Calculated properties

We ran r2SCAN on Ni₂GeSi in P2₁/m ((001)-plane biaxial strain: +2%) and found that its a is 5.338 Å, its unit cell dimension b is 3.433 Å, its cell parameter along the c axis is 5.616 Å, its ρ is 7.038 g/cm³, its mean distance to the closest neighbouring atom is 2.305 Å and its minimum first-shell distance around Si is 2.276 Å.
When C₆H₈N₂O₂ in P2₁/c ((010)-plane biaxial strain: -2%) is calculated with HSE06+D3, the a is 4.009 Å, the unit cell dimension b is 8.947 Å, the cell parameter along the c axis is 8.609 Å, the ρ is 1.546 g/cm³, the mean distance to the closest neighbouring atom is 1.161 Å and the minimum first-shell distance around O is 1.286 Å. When C6H8N2O2 (P21/c) is measured, a = 3.997, b = 8.918, c = 8.925 Å (single crystal, 173 K, single-crystal X-ray diffraction, on the paper's own axes).
We ran r2SCAN on TiIrSi (titanium iridium silicide) in Pnma (at 5 GPa) and found that its a is 6.208 Å, its unit cell dimension b is 3.828 Å, its cell parameter along the c axis is 7.170 Å, its ρ is 10.46 g/cm³, its mean distance to the closest neighbouring atom is 2.464 Å and its minimum first-shell distance around Si is 2.363 Å.
When Hf₂GaC (hafnium gallium carbide) in R3m is calculated with r2SCAN, the a is 3.265 Å, the cell parameter along the c axis is 21.13 Å, the ρ is 11.20 g/cm³, the mean distance to the closest neighbouring atom is 2.428 Å, the minimum first-shell distance around Hf is 2.241 Å and the longest Hf bond length in the first coordination shell is 2.282 Å.
We ran rVV10 on In₂Sr₃O₄Te₂ in R3̄m (at 6 GPa) and found that its a is 3.602 Å, its cell parameter along the c axis is 56.08 Å, its ρ is 6.417 g/cm³, its mean distance to the closest neighbouring atom is 2.636 Å, its minimum first-shell distance around Sr is 2.511 Å and its longest Sr bond length in the first coordination shell is 2.548 Å.
When AgAl₂S₄ (silver aluminum sulfide) in P4̄2m is calculated with r2SCAN, the a is 5.056 Å, the cell parameter along the c axis is 6.031 Å, the ρ is 3.125 g/cm³, the mean distance to the closest neighbouring atom is 2.298 Å, the minimum first-shell distance around Ag is 2.507 Å and the longest Ag bond length in the first coordination shell is 2.507 Å.
When In₂GaAl₂P₅ (indium gallium aluminum phosphide) in I4̄m2 is calculated with r2SCAN, the a is 3.982 Å, the cell parameter along the c axis is 28.30 Å, the ρ is 3.761 g/cm³ and the mean distance to the closest neighbouring atom is 2.414 Å.
When the Ti-Nb-Co-Pt compound TiNbCo₅Pt in Pmm2 is calculated with r2SCAN, the a is 3.607 Å, the unit cell dimension b is 3.660 Å, the cell parameter along the c axis is 7.312 Å, the ρ is 10.85 g/cm³ and the mean distance to the closest neighbouring atom is 2.523 Å.